First-principles data

Co4YSi (P-6m2, #187) was studied in PBE+D2, where its density of states within about 0.2 eV of the Fermi energy equals 1.155 states/eV per atom, its spin polarization near the Fermi level equals -63.28 % and its maximum site-projected spin moment equals 1.500 μ_B. In experiments on Co4YSi (hexagonal CaCu5-type, P6/mmm), the ordered moment is 0.56 μB (for Co, 5 K, powder neutron diffraction).
hexagonal-diamond Ge (P63/mmc, #194) (shear strain of +1.2% between the [11-20] and [0001] directions) was studied in PBEsol, where its lowest optical phonon frequency at Γ (imaginary shown as negative) equals 48.69 cm⁻¹.
Within PBE, mitrofanovite Pt3Te4 (R-3m, #166) (remark: doubtful: it includes the strain energy of another functional's geometry) is found to have an E_form of -0.30 eV atom⁻¹.
Within PET-OMAD-S (machine-learned potential), Cs2TaVS6 (Fm-3m) (remark: without LO-TO splitting) is found to have a highest-frequency Γ mode without LO–TO splitting of 441 cm⁻¹.